Simulation summary

With HSE06+D3, we obtain for MnBr2 (space group P-3m1) (remark: D3 may have made this false) a spin moment of Mn of 4.54 μB. Experimentally, it has an ordered moment of 5 μB (CdI2 type, for Mn).
With BEEF-vdW, we obtain for Heusler Ru2MnSi a spin moment of Mn of 3.04 μB.
With HSE06+D3, we obtain for monoclinic MnB4 (space group P21/c, #14) a spin moment of Mn of 0.83 μB.
Calculations on 2-MnP4 with DFT (r2SCAN) yield a spin moment of Mn of 0.00 μB.
Calculations on cubic MnGa4 (space group Im-3m, #229) with vdW-DF2 yield a spin moment of Mn of 1.39 μB. When it is measured, the ordered moment is 0.8 μB (for Mn, at 1.5 K, by neutron powder diffraction, on a polycrystal).
With r2SCAN0, we obtain for alpha-MnMoO4 a spin moment of Mn of 4.23 μB.
Calculations on rhodochrosite (MnCO3) (space group R-3c) with hybrid DFT (HSE06) yield a spin moment of Mn of 4.33 μB. In experiments on it, the ordered moment is 5 μB (calcite, for Mn).
With DFT (PBEsol), we obtain for BaMnO3 (space group P63mc) a spin moment of Mn of 2.10 μB. Measurements on BaMnO3 (hexagonal, P63/mmc) find an ordered moment of 3 μB (for Mn, 1.8 K).
Calculations on MnNi (space group P4/mmm) with r2SCANh yield a spin moment of Mn of 3.93 μB and a spin moment of Ni of 1.13 μB. As measured, MnNi (tetragonal, P4/mmm) has an ordered moment of 4 μB (for Mn, 0 K).
Calculations on helvite (Be3Mn4Si3O12S) with BEEF-vdW yield a spin moment of Mn of 4.03 μB.
Calculations on rutile MnF2 (space group P42/mnm, #136) with DFT (PBE) yield a spin moment of Mn of 4.17 μB. Experimentally, it has an ordered moment of 5 μB (rutile, for Mn).
Calculations on monoclinic perovskite BiMnO3 (space group C2/c, #15) with AM05 yield a spin moment of Mn of 3.32 μB. Experiment gives BiMnO3 (monoclinic perovskite, C2) an ordered moment of 3.2 μB (for Mn, 20 K, neutron powder diffraction).
Calculations on MnPt (space group P4/mmm) with DFT (PBE) yield a spin moment of Mn of 3.69 μB. Experiment gives it an ordered moment of 4.3 μB (for Mn, neutron diffraction).
Calculations on L21 Cu2MnAl with BEEF-vdW yield a spin moment of Mn of 3.55 μB. When it is measured, the ordered moment is 3.7 μB (for Mn, 77 K, neutron diffraction).
Calculations on hetaerolite (ZnMn2O4) with r2SCAN+D4 yield a spin moment of Mn of 3.24 μB.
Calculations on hexagonal YMnO3 (space group P63cm, #185) with optB86b-vdW yield a spin moment of Mn of 3.05 μB. As measured, YMnO3 (P63cm) has an ordered moment of 3.5 μB (hexagonal YMnO3 type, for Mn, neutron diffraction).
Calculations on half-Heusler MnNiSb (space group F-43m) with BEEF-vdW yield a spin moment of Mn of 3.74 μB and a spin moment of Ni of 0.23 μB. Experimentally, MnNiSb (F-43m) has an ordered moment of 3.85 μB (for Mn, XMCD sum rules) and an ordered moment of 0.19 μB (for Ni, 15 K, polarized neutron scattering).
Calculations on rocksalt MnS with DFT (PBEsol) yield a spin moment of Mn of 2.98 μB. When it is measured, the ordered moment is 5 μB (α, for Mn, low temperature, neutron diffraction).
Calculations on orthorhombic Mn2O3 (space group Pbca, #61) with LAK yield a spin moment of Mn of 3.38 μB. Experimentally, it has an ordered moment of 3.1 μB (for Mn, 2 K, neutron powder diffraction).
With vdW-DF-cx, we obtain for MnSiO3 clinopyroxene a spin moment of Mn of 4.07 μB.